Computed values

With PET-MAD-S 1.6 (machine-learned potential), we obtain for Cd3ZnS2Te2 [Pmm2] a bulk modulus B of 50 GPa.
With HSE06, we obtain for Be3CdZn3S7 [R3m] a calculated Eg^dir of 2.994 eV.
Calculations on CdHgSn2S2 [Pm] with WC yield a volume of 24.7 Å^3/atom.
Calculations on Mn2CoAl [F-43m] with rev-vdW-DF2 yield a max. atomic spin moment ms of 2.835 μB.
Calculations on Ti3MoSi2 [Fmm2] with HSE06 (remark: without LO-TO splitting) yield a top zone-centre optical mode of 471 1/cm.
With PET-MAD-S 1.6 (machine-learned potential), we obtain for BaZnOPo [P63mc] a bulk modulus B of 47 GPa.
Calculations on Pt5Cd [Cmmm] with PBEsol (remark: without LO-TO splitting) yield a top zone-centre optical mode of 193 1/cm.
With PBEsol, we obtain for V2Pb [I4/mmm] an elastic stiffness coefficient c13 of 91.96 GPa, an elastic stiffness coefficient c33 of 212.8 GPa, an elastic stiffness coefficient c44 of 80.69 GPa, an isotropic Poisson ratio (VRH) of 0.290, a polycrystalline longitudinal sound velocity of 4.730 km/s and a polycrystalline shear wave velocity of 2.573 km/s.
With PBEsol, we obtain for Y4As3N [Pm-3m] a volume of 21.6 Å^3/atom.
Calculations on 4H-carborundum with MS1 yield a volume of 10.4 Å^3/atom. When SiC (R3m) is measured, the volume is 10.33 Å³/atom (diffraction).
With PBEsol, we obtain for Al5P2As3 [I-4m2] (+2% biaxial strain in the (110) plane, other dimensions held) a calculated bandgap energy of 1.28 eV.
With HSE06, we obtain for Ag2CdSiSeTe3 [Cm] (-2.4% biaxial strain in the (100) plane) a maximum distance from Si to its first-shell neighbors of 2.535 Å and an out-of-plane strain normal to (100) of 2.075 %.
Calculations on MgRh5 [P-62m] with SevenNet-l3i5 (machine-learned potential) yield a G_VRH of 58.53 GPa, a polycrystalline Young's modulus (Hill) of 159.6 GPa, an elastic stiffness coefficient c11 of 295.2 GPa, an elastic stiffness coefficient c12 of 163.8 GPa, an elastic stiffness coefficient c13 of 129.2 GPa and an elastic stiffness coefficient c33 of 321.6 GPa.
With r2SCAN, we obtain for SiGe [P4322] (+1.2% uniaxial strain along [001]) an average lateral strain of -0.311 %.
Calculations on TiRh5 [Cmmm] (-2% uniaxial strain along [001]) with HSE06 yield a lowest optical phonon frequency at Γ (imaginary shown as negative) of 132.6 1/cm.
Calculations on AuInBi [P63mc] with AM05 yield an E_f of -0.07 eV atom⁻¹.